orthorhombic ordered Hf0.5Ti0.5Ge [Amm2], (010) face, slab thickness = 5.7 Å by GGA-PBEsol => density of states N(E) averaged over approximately E_F ± 0.2 eV 0.872 states/eV per atom
Te5Se [P2], (100) surface, 11.6 Å film by HSE06@PBE => VBM depth below vacuum 5.3 eV
tetragonal ordered CdS0.5Se0.5 [P4/nmm] by GGA-PBEsol => ΔH_f -0.5 eV per atom
kappa-Fe3AlC [Pm-3m] by AM05 => density of states N(E) averaged over approximately E_F ± 0.4 eV 1.047 states/eV per atom, spin polarization ratio near the Fermi energy -33.24 %, largest local spin magnetic moment μ_spin 0.595 Bohr magnetons
orthorhombic IrPtGe2 [Pmn21], (010) face, slab thickness = 11.0 Å by GGA-PBE (remark: doubtful: it includes the strain energy of another functional's geometry) => surface energy 1.8 J m⁻²
tetragonal CdAs2 [I4122], neutral Cd vacancy, supercell of 24 atoms by GGA-PBEsol => average nearest-neighbor outward relaxation at the defect site -0.059 Å, displacement d_max of the most displaced host atom 0.074 Å
orthorhombic ordered Si0.5Ge0.5 [Imm2] by GGA-PBEsol => lattice parameter a 3.929 Å, unit cell dimension b 6.790 Å, c lattice constant 6.801 Å
rock-salt PbSe by rev-vdW-DF2 => lattice parameter a 6.173 Å, theoretical density 8.082 g/cm^3, average nearest-neighbour interatomic distance 3.086 Å, Se–neighbour distance averaged over the 6 closest atoms 3.086 Å; vs measured: a = 6.124 Å (298 K), density = 8.284 g/cm³ (clausthalite, single crystal)
zinc-blende GaP [F-43m] by AM05 => V/N 21 Å^3/atom; vs measured: volume = 20.24 Å³/atom (diffraction)
NaCl-type SrS by PBE+D3 (remark: doubtful) => V/N 28 Å^3/atom; vs measured: volume = 27.27 Å³/atom (diffraction)
GeSi2C2Sn [P3m1] by PET-OMat-S (machine-learned potential) => ΔH_f 0.5 eV per atom
orthorhombic TiWSi4 [Amm2], (010) face, slab thickness = 10.0 Å by RPBE => E_vac − E_F 4.5 eV
monoclinic NiCu2Al [P2/m], Au dopant on a Cu site (next to 2 Al, 6 Cu and 4 Ni), doped with 25% gold, biaxially strained by +3.6% in the ordered crystal's own (010) plane by optB88-vdW => density of states N(E) averaged over approximately E_F ± 0.4 eV 0.457 states/eV per atom
SnSi3 [R3m], (11-20) surface, 8.1 Å film, hydrogen-capped by DFT-LDA (remark: doubtful: it includes the strain energy of another functional's geometry) => surface energy γ relative to the bulk crystal and gas-phase H2 0.080 J m⁻²
Nb2MoWS4Se4 [Pm] by SCAN (remark: doubtful: it includes the strain energy of another functional's geometry) => ΔH_f -0.9 eV per atom
HfZrSi4 [Amm2] by PET-OMAD-S (machine-learned potential) => V/N 16 Å^3/atom
α-Bi2Se3, 2D sheet, 2-layer by PBEsol+D3(BJ) => energy of cleavage 0.8 J m⁻²
tetragonal ordered AgIn0.5Ga0.5Se2 [I-4], (100) face, slab thickness = 15.0 Å by r2SCAN meta-GGA => electron affinity χ 5.2 eV
zinc-blende Sn0.5Ge0.5, (110) face, H-terminated 11.0 Å slab by AM05 => calculated smallest valence-to-conduction band gap at the same k-point 0.349 eV
LaYCu2Sb4 [P4mm] by DFT-LDA => density of states N(E) averaged over approximately E_F ± 0.4 eV 0.277 states/eV per atom
orthorhombic Nb6BC3 [Amm2] by PET-OMAD-S (machine-learned potential) => ΔH_f -0.4 eV per atom
rhombohedral AuBiAsBr [R3m], 2D sheet, 3-layer by PBE+D3(BJ) => energy of cleavage 0.5 J m⁻²
trigonal TiSnSe4 [P3m1], Cr dopant on a Sn site, on 1 of 4 sublattice sites by vdW-DF-cx (remark: doubtful: the moment doesn't fit the electron count, so bands are partly filled on this k-mesh) => M_tot per cell 2.516 Bohr magnetons, largest local spin magnetic moment μ_spin 2.964 Bohr magnetons
YSc2Al2N5 [C2/m] by PET-MAD-S 1.6+D3(BJ) (machine-learned potential) => K_0 199 GPa